Simulation summary

SnGa₂MgN₄ in I4̄2m
functional: DFT-r2SCAN
formation energy per atom: -0.53 eV/atom

CdAg₂SiTe₂Se₂ in C2, (100) surface
functional: r2SCAN+rVV10
valence band maximum below the vacuum level: 5.00 eV

ScNi4Zn in F-43m, (311) surface, no spin
functional: DFT-r2SCAN
specific surface energy: 2.13 J/m²

InScS₃ in Cmc2₁
functional: DFT-r2SCAN
DOS effective mass of electrons mde: 2.37 m_e
hole DOS mass: 1.45 m_e
minimum energy separation to the next conduction band for states near the CBM: 0.00 eV
lightest principal electron mass: 0.71 m_e
effective electron mass mn* in the direction of largest mass: 7.72 m_e
splitting between the spin-up and spin-down conduction band minima: 0.00 eV

Cs₂Ga₃As₅O₁₈ in C2/c, NM calculation
functional: r2SCAN+rVV10
formation energy per atom: -1.72 eV/atom

GaCo₄Ge₃ in R3, (112̄0) surface
functional: the study of adsorption in BEEF-vdW (on RPBE's structures)
BEEF-vdW ensemble uncertainty in the H adsorption energy: 0.09 eV
σ(E_ads) of CO from the BEEF-vdW ensemble: 0.14 eV
Bayesian error estimate (BEEF-vdW) for the difference in hydrogen and CO adsorption energies: 0.10 eV

Pb₂Au₃ in P3̄m1
functional: r2SCAN+rVV10
density ρ: 14.08 g/cm³
formation energy with respect to competing phases: 59 meV per atom
cohesive energy: 3.53 eV/atom
N(EF): 0.37 per eV per atom

Y₂Se₃ in R3̄m
functional: r2SCAN+D4
magnetic moment: 0.00 μB/atom

InSiS3 in P-31m, temperature: 300, carriers: electrons, doping: 19
functional: strained cells' stresses (r2SCAN+rVV10)
longitudinal (P-wave) modulus fed into AMSET: 63 GPa

GaZnBa₂ in P2₁/m, chlorine in an interstitial position
functional: DFT-r2SCAN
binding energy of an extra chlorine atom to the host lattice: 3.05 eV
excess volume of the cell with one added Cl atom over the pristine cell: 26.8 Å^3
change in total magnetic moment of the cell on adding one Cl atom: -1.74 μB

In₂AgSbTe₂ in I4̄m2
functional: DFT-r2SCAN
density ρ: 5.73 g/cm³
formation energy with respect to competing phases: 9 meV per atom
cohesive energy: 2.78 eV/atom

HfTa3Ga2 in P4/mmm
functional: DFT-r2SCAN
shear modulus: 64 GPa
Young's modulus (Y): 171 GPa

ZrBa₄N₄ in P1̄
functional: the study of doping limits (r2SCAN, against HSE06's band edges)
upper limit of the Fermi level under n-type doping, measured down from the CBM: 0.17 eV
Fermi-level limit for hole doping, measured upward from the top of the valence band: 0.73 eV

CsBF₄ in Pnma, neutral missing boron atom
functional: r2SCAN+rVV10
change in total cell magnetization due to one vacancy: 1 μB

GaCuGeTe₄ in I4̄, (112) surface
functional: DFT-r2SCAN
remark: may be polar
specific surface energy: 0.42 J/m²

Ti₄SrBa₃O₁₂ in I4mm, cesium-for-barium substitution
functional: the study of a defect (r2SCAN, against HSE06's band edges)
defect formation energy (DFE) with EF at the center of the band gap, under defect-favoring growth conditions: 1.38 eV

Cr₂O₅P in C2/c
functional: r2SCAN+U+rVV10
density ρ: 4.02 g/cm³
formation energy with respect to competing phases: 51 meV per atom

Pd₂Th₃Si₄ in C2/m, (112) surface
functional: DFT-r2SCAN
vacuum work function: 3.58 eV

Pb₄Hg in R3̄m
functional: r2SCAN+rVV10
average volume per atom: 29.2 Å3/atom

monoclinic Ga₂S₃ in Cc
functional: DFT-r2SCAN
remark: without LO-TO splitting
maximum zone-center phonon frequency (no LO-TO splitting): 400 cm⁻¹
expt.: highest zone-centre phonon 407 cm⁻¹ (powder, Raman scattering)

NiSr₂O₃F in I4mm
functional: DFT-r2SCAN
average volume per atom: 13.1 Å3/atom

BiGdTe₃ in R3m
functional: DFT-r2SCAN
magnetic moment: 0.00 μB/atom

GeMoO₂ in P2/c
functional: r2SCAN+U
shear modulus: 28 GPa
Young's modulus (Y): 78 GPa

Dy2Rh2In in Immm
functional: DFT-r2SCAN
incompressibility: 111 GPa

Pb₂P₂O₇ in P1̄, gap: HSE06, wavelength: 589, thickness: 500
functional: r2SCAN with independent particles and HSE06's gap, at long wavelengths
long-wavelength refractive index (IPA): 1.86
independent-particle birefringence Δn in the long-wavelength limit: 0.021

SbAsS₃ in Pnma, (001) surface
functional: r2SCAN+rVV10
valence band maximum below the vacuum level: 5.70 eV

AuSiP in R3m, (112̄0) surface, atoms: as cut
functional: r2SCAN+rVV10
semilocal ionisation potential IP = E_vac − EV: 5.85 eV
electron affinity χ from a semilocal functional: 4.80 eV

Ga₃ZnON₃ in P1
functional: derived from a search for surface states (r2SCAN)
remark: may differ on a face or cut of like energy
semilocal Eg(surface)/Eg(bulk): 86 %

TiS3 in P21/m, start: r²SCAN
functional: G0W0@r2SCAN
lowest direct QP gap from one-shot GW starting from r2SCAN: 1.14 eV
r2SCAN-based G0W0 direct–fundamental gap difference: 0.02 eV
expt.: optical gap 1.07 eV (at an unstated temperature, from the photocurrent's spectrum, on interconnected ribbons)

GaSc₃O₆ in R3̄
functional: DFT-HSE06
computed minimum vertical gap between the valence and conduction bands: 6.40 eV

Sn₂CuPtLa in P2₁/m, neutral missing copper atom, Cu-rich
functional: DFT-r2SCAN
energy of formation: 0.59 eV

PbZrO3 in Amm2
functional: DFT-HSE06
computed minimum vertical gap between the valence and conduction bands: 4.01 eV
computed SOC-corrected band gap: 3.43 eV
density ρ: 7.88 g/cm³
formation energy with respect to competing phases: 49 meV per atom
expt.: PbZrO3 (Pbam): density 8.3 g/cm³